1. Ge₃C (P6₃mc, hexagonal), (112̄0) surface, thickness t = 3.7 Å: DFT (PBEsol) computed Eg^dir 0.340 eV
2. BVS₄ (I4̄, tetragonal), (100) surface, thickness t = 10.1 Å: DFT (PBEsol) (remark: doubtful: the gap is so narrow that the bands may be crossed or inverted) computed Eg^dir 0.131 eV
3. α-quartz GeO2 (P3121), (0001) surface, 13.3 Å film: hybrid DFT (HSE06) computed Eg^dir 5.282 eV [observed: bulk GeO2 (hexagonal, quartz type, P3121): band gap 6.6 eV]
4. cubic CsO₄Cl, (110) surface, thickness t = 8.6 Å: DFT (PBE) (remark: doubtful: the cell's symmetry or starting geometry may have kept it from a lower structure) computed Eg^dir 4.783 eV
5. lanthanum lutetium oxide (P3m1, trigonal): PBE+D3(BJ) computed Eg^dir 4.462 eV [observed: LaLuO3 (Pnma): optical gap 5.6 eV (at an unstated temperature, on a single crystal)]
6. low cristobalite (silica), (001) surface, thickness t = 5.3 Å: GLLB-SC computed Eg^dir 7.216 eV [observed: bulk SiO2 (P42/mnm): optical gap 8.75 eV (single crystal, 290 K, optical absorption threshold)]
7. cubic potassium antimonide, (110) surface, thickness t = 5.9 Å: DFT (PBEsol) computed Eg^dir 0.235 eV [observed: K3Sb (cubic, Fm-3m): band gap 1.4 eV (p-type photocathode)]
8. hexagonal diamond silicon (P6₃/mmc, hexagonal), (112̄0) surface, 7.6 Å layer with hydrogen surface passivation: hybrid DFT (HSE06) computed Eg^dir 2.666 eV [observed: bulk Si (phase not stated): smallest direct gap 3.4 eV (4 K)]
9. monoclinic zinc tungstate: DFT (r2SCAN) computed Eg^dir 3.118 eV
10. NaO3Cl (P21/m), (001) surface, 6.2 Å film: HSE06@PBE computed Eg^dir 7.185 eV
11. GaInP₂ (Pmn2₁, orthorhombic), (110) surface, thickness t = 10.7 Å: PBE0@PBE computed Eg^dir 2.539 eV [observed: bulk Ga0.5In0.5P (alloy, F-43m): band gap 1.9 eV (298 K, direct, random alloy (disordered Ga/In))]
12. BiTlCl₄ (Cmmm, orthorhombic), (010) surface, thickness t = 5.1 Å: DFT (LDA) computed Eg^dir 2.326 eV
13. strontium nitride iodide (R3̄m, rhombohedral), (112̄0) surface, thickness t = 7.9 Å: hybrid DFT (HSE06) computed Eg^dir 1.657 eV
14. CsCl-type CsI (Pm-3m), (110) surface, 16.5 Å film: HSE06@PBE computed Eg^dir 4.234 eV [observed: bulk CsI (Pm-3m): band gap 6.2 eV]
15. MoSSe (P3̄m1, trigonal), 2D sheet, layer count 3: DFT (LDA) computed Eg^dir 1.611 eV
16. SnSi₅ (P3m1, trigonal), (112̄0) surface, 6.0 Å layer with hydrogen surface passivation: HSEsol computed Eg^dir 2.069 eV
17. ZnMgO₂ (R3m, rhombohedral), (112̄0) surface, thickness t = 6.5 Å: hybrid DFT (HSE06) computed Eg^dir 3.740 eV [observed: ZnMgO2 (alloy, P63mc): band gap 4.5 eV (film)]
18. Ga₂AlN₃ (Imm2, orthorhombic), (100) surface, thickness t = 4.7 Å: HSE06@PBE computed Eg^dir 2.693 eV [observed: Ga2AlN3 (alloy, P63mc): band gap 4.09 eV (film, photoluminescence peak)]
19. rutile TiO2 (P42/mnm), (101) surface, 7.5 Å film: hybrid DFT (HSE06) computed Eg^dir 3.339 eV [observed: bulk TiO2 (rutile, P42/mnm): smallest direct gap 3.2 eV]
20. Sc4AlGaN6 (C2/m): r²SCAN+D3(BJ) computed Eg^dir 1.923 eV
21. CdCaF₄ (R3̄m, rhombohedral), (112̄0) surface, thickness t = 3.8 Å: GLLB-SC computed Eg^dir 8.541 eV
22. CdGeAs2, (110) film, about 8 Å thick (on the ordered crystal's own axes), with Bi for the outermost As: HSEsol computed Eg^dir 1.177 eV
23. zinc blende tantalum carbide, (110) surface, thickness t = 6.7 Å: PW91 (remark: doubtful: the gap is so narrow that the bands may be crossed or inverted) computed Eg^dir 0.193 eV
24. SiGe₂N₄ (P2₁/m, monoclinic), (010) surface, thickness t = 4.5 Å: HSE06@PBE computed Eg^dir 1.818 eV
25. ScYCl₆ (R3, rhombohedral), 2D sheet, layer count 2: hybrid DFT (HSE06) computed Eg^dir 5.715 eV
26. AlYO3 (P3m1), (11-20) surface, 9.9 Å film: HSE06@PBE computed Eg^dir 5.048 eV
27. 2H-silicon carbide, (101̄0) surface, 8.0 Å layer with hydrogen surface passivation: HSE06@PBE computed Eg^dir 4.184 eV [observed: bulk SiC (cubic, F-43m): smallest direct gap 6.0 eV (300 K)]
28. GST124 (R3m, rhombohedral), 2D sheet, thickness 1 layer: HSEsol computed Eg^dir 0.650 eV
29. ScGe₂SbS₅ (P3m1, trigonal), 2D sheet, thickness 1 layer: optB88-vdW computed Eg^dir 0.946 eV
30. β-InSe (P63/mmc), sheet, 1 layer: LDA (VWN) computed Eg^dir 1.597 eV [observed: bulk InSe (P63/mmc): band gap 1.34 eV (12 K, photoluminescence)]
31. Ge₃Si (P6₃mc, hexagonal), (101̄0) surface, 6.9 Å layer with hydrogen surface passivation: HSE06@PBE computed Eg^dir 1.729 eV
32. bismuth telluride (R3̄m, rhombohedral): DFT (LDA) computed Eg^dir 0.228 eV [observed: smallest direct gap 0.18 eV]